Computed values

fcc Co, (110) slab, 7.4 Å film; PBEsol; surface energy: 2.9 J/m²; vs lab value: Co (Fm-3m): mean surface energy 1.95 J/m² (solid-vapour, near melting point)
Ba2OS [R-3m], neutral barium vacancy, 28-atom cell; optB88-vdW (remark: doubtful: the moment doesn't fit the electron count, so bands are partly filled on this k-mesh); net spin magnetization integrated over the cell: 1.878 Bohr magnetons; maximum site-projected spin moment: 0.273 Bohr magnetons
sinoite (Si2N2O), neutral oxygen vacancy, 40-atom cell, from the pure elements; PBE; defect formation energy: 5.5 eV
Ta2ZnS4 [P-3m1], sheet, 1 layer; PBE+D3(BJ); average nearest-neighbor distance: 2.476 Å; geometric thickness (center to center of the outermost atoms): 9.259 Å; a-axis length: 3.370 Å
PbSnS2 [R-3m], (10-10) slab, 4.8 Å film; PBE; valence band maximum below the vacuum level: 4.9 eV
Ba2ZrTiO6 [Fm-3m], neutral titanium vacancy, 40-atom cell; PBEsol (remark: doubtful: the moment doesn't fit the electron count, so bands are partly filled on this k-mesh); net spin magnetization integrated over the cell: 3.336 Bohr magnetons; maximum site-projected spin moment: 0.406 Bohr magnetons
β-SiC, (110) slab, 12.4 Å film, hydrogen-capped; HSE06@PBE; calculated Eg: 2.8 eV; vs lab value: bulk SiC (cubic 3C zincblende, F-43m): band gap 2.4 eV
TaNbO5 [P2/m]; r2SCAN; a-axis length: 3.835 Å; lattice parameter b: 7.715 Å; lattice parameter c: 6.795 Å
cubic BAs [F-43m], (110) surface, 11.8 Å film; r2SCAN; calculated Eg: 0.4 eV; vs lab value: BAs (cubic, F-43m): band gap 2.1 eV (single crystal, (110) face, approximate, interior of cleaved surface, p-type, possible tip-induced band bending, scanning tunnelling spectroscopy)
Al4SbPAs2 [Pm]; r2SCAN; enthalpy of formation: -0.5 eV atom⁻¹
Sr2CuO4 [I4/mmm], (001) slab, 12.4 Å film; MACE-MPA-0 (machine-learned potential); surface energy: 0.5 J/m²
Ni, (001) slab, 5.2 Å film; WC; calculated Eg: 0.0 eV; vs lab value: bulk Ni (Fm-3m): band gap 0 eV (a metal, no gap)
Fe2CoNi [Pmmm]; EAM (force field); Hill-averaged shear modulus GH: 46.18 GPa; Young's modulus (Voigt–Reuss–Hill average): 124.9 GPa; Poisson's ratio (Voigt–Reuss–Hill average): 0.352; isotropic aggregate VP: 4.911 km s⁻¹; S-wave velocity of the polycrystalline material: 2.349 km s⁻¹; Debye temperature from elastic constants: 349.7 K
MoSeTe [P3m1], nanosheet, 4 layers; rev-vdW-DF2; average nearest-neighbor distance: 2.610 Å; geometric thickness (center to center of the outermost atoms): 23.62 Å; average interlayer spacing: 6.682 Å
AlGaBP3 [Pm]; r2SCAN (remark: doubtful: it includes the strain energy of another functional's geometry); Ga2BP3–Al2BP3 mixing energy (Pm endmembers as reference): 2.542 meV atom⁻¹
Fe2STe [P2_1/m], nanosheet, 1 layer; WC (remark: doubtful); net magnetization: 0.2 μB/atom